DFT results

| crystal | symmetry | case | expt. | functional | cell volume per atom [Å³/atom] |
|---|---|---|---|---|---|
| BiO₂ | No. 15 | uniaxial strain ε = -0.8% along [100] | unstrained BiO2 (C2/c): volume 13.98 Å³/atom (diffraction) | PET-OMat-S (machine-learned potential) | 14.8 |